Simulation summary

Ni3In2S2 (R-3m) | DFT-r2SCAN | atomic volume: 16.1 A^3/atom
MnFeCo3Ni3 (R-3m) | DFT-PBEsol | atomic volume: 10.7 A^3/atom
Ge2Si (I4/mmm) | DFT-PBEsol | atomic volume: 18.2 A^3/atom
Zr2SeTe3 (P3m1), +0.5% biaxial strain in the (0001) plane | rev-vdW-DF2 | atomic volume: 29.3 A^3/atom
GeSi5C5Sn (P3m1), +1.2% biaxial strain in the (0001) plane | rev-vdW-DF2 | atomic volume: 13.3 A^3/atom
Cs2HgSe (P4/mmm), P4/mmm order with 67% unlike pairs | MACE-MPA-0 (machine-learned potential) | atomic volume: 41.8 A^3/atom
SiSb2 (Pa-3) | PBE+D3 | atomic volume: 25.2 A^3/atom
antifluorite Na2Se | PET-OMat-S (machine-learned potential) | atomic volume: 26.8 A^3/atom; vs expt.: volume 26.31 Å³/atom (diffraction)
AlTaO4 (P-4m2) | DFT-r2SCAN | atomic volume: 9.8 A^3/atom; vs expt.: AlTaO4 (C2/m): volume 11.73 Å³/atom (diffraction)
Mo2SSe3 (P3m1), +1% biaxial strain in the (0001) plane | GFN1-xTB (tight binding) (remark: doubtful: it relaxed to a cell whose proportions differ from the given one's by over 8%) | atomic volume: 20.0 A^3/atom
Au4NCl (I-4m2), at 8 GPa | DFT-r2SCAN | atomic volume: 17.3 A^3/atom
Mg2WB6 (P6/mmm), +2% biaxial strain in the (0001) plane | DFT-PBEsol | atomic volume: 9.5 A^3/atom
1T'-MoTe2, -2.4% biaxial strain in the (001) plane | PBE+D3(BJ) | atomic volume: 24.0 A^3/atom; vs expt.: unstrained MoTe2 (P63/mmc): volume 24.96 Å³/atom (diffraction)
CaBaZr2O6 (P4/mmm) | SevenNet-l3i5+D3(BJ) (machine-learned potential) | atomic volume: 14.7 A^3/atom
Na2TaAsO6 (R-3) | MACE-MPA-0 (machine-learned potential) | atomic volume: 11.1 A^3/atom
PbSiC2 (P3m1) | SevenNet-l3i5 (machine-learned potential) | atomic volume: 14.2 A^3/atom
wurtzite SiGe (P63mc), -2.4% biaxial strain in the (0001) plane | Tersoff (force field) | atomic volume: 20.5 A^3/atom
Sr2ZrTiO6 (P4/mmm) | CHGNet 0.3.0+D3(BJ) (machine-learned potential) | atomic volume: 13.3 A^3/atom
CuNi (P-6m2) | DFT-PBE | atomic volume: 11.4 A^3/atom
GaAlNSb (P3m1) | DFT (LDA) | atomic volume: 17.9 A^3/atom
FeCoB2 (Pmn21) | DFT-PBE | atomic volume: 7.9 A^3/atom
YSc2N3 (P-3m1) | PET-MAD-S 1.6+D3(BJ) (machine-learned potential) | atomic volume: 12.2 A^3/atom
GaAlP2 (P3m1), -1.5% uniaxial strain along [11-20] | MS2 | atomic volume: 20.5 A^3/atom
α-quartz SiO2, +2.25% biaxial strain in the (0001) plane | PET-OMAD-S (machine-learned potential) | atomic volume: 13.4 A^3/atom; vs expt.: unstrained SiO2 (P3121): volume 12.62 Å³/atom (diffraction)